First-principles data

GGA-PBE predicts that Br substituting for S in S in P3121 (1 in 27) has a calculated largest gap near EF of 1.204 eV and a calculated HOMO-LUMO energy gap ΔEHL of 0.290 eV. As measured, undoped S (Fddd) has a band gap of 2.6 eV (300 K).
HSE gives Zn incorporated on the Al sublattice (site 3 of 4) in Al4TeSeS2 in #156 (1-in-16 replacement) a calculated largest gap near EF of 0.441 eV and a calculated HOMO-LUMO energy gap ΔEHL of 0.000 eV.
DFT-LDA predicts that skutterudite cobalt triantimonide has a calculated largest gap near EF of 0.302 eV and a calculated HOMO-LUMO energy gap ΔEHL of 0.302 eV. As measured, it has a band gap of 0.23 eV (skutterudite).
rev-vdW-DF2 predicts that GST-124 in #160 has a calculated largest gap near EF of 0.276 eV and a calculated HOMO-LUMO energy gap ΔEHL of 0.276 eV.
GGA-PBE predicts that In3Al2P5 in Cm has a calculated largest gap near EF of 1.181 eV and a calculated HOMO-LUMO energy gap ΔEHL of 1.181 eV. As measured, In3Al2P5 (alloy, P63mc) has a band gap of 2.23 eV (nanostructure, 300 K, photoluminescence).
HSE gives Ga2AlAs3 in Pm a calculated largest gap near EF of 1.425 eV and a calculated HOMO-LUMO energy gap ΔEHL of 1.425 eV.
HSEsol predicts that neutral antisite Sb on the B sublattice in In2BSbAs2 in #8 (30 atoms per supercell) has a calculated largest gap near EF of 0.820 eV and a calculated HOMO-LUMO energy gap ΔEHL of 0.820 eV.
GGA-PBEsol gives zinc telluride a calculated largest gap near EF of 1.043 eV and a calculated HOMO-LUMO energy gap ΔEHL of 1.043 eV. In the lab, it shows a band gap of 2.28 eV (zincblende, 300 K).
DFT-LDA gives 2H-SnS2 in P-3m1 a calculated largest gap near EF of 0.988 eV and a calculated HOMO-LUMO energy gap ΔEHL of 0.988 eV. In the lab, it shows a band gap of 2.29 eV (300 K, piezoreflectance).
GGA-PBEsol gives the neutral Ta vacancy in M'-yttrium orthotantalate (24 atoms per supercell) (remark: doubtful) a calculated largest gap near EF of 3.545 eV. In experiments on YTaO4 (P2/c), the optical gap is 5.1 eV (at an unstated temperature, from absorption and luminescence, on a powder).
PBE+D3(BJ) gives neutral antisite Sn on the Ge sublattice in SnGeO4 in #65 (24 atoms per supercell) a calculated largest gap near EF of 1.375 eV and a calculated HOMO-LUMO energy gap ΔEHL of 1.375 eV.
PBE+D3(BJ) gives NaLi3H4 in #221 a calculated largest gap near EF of 3.637 eV and a calculated HOMO-LUMO energy gap ΔEHL of 3.637 eV.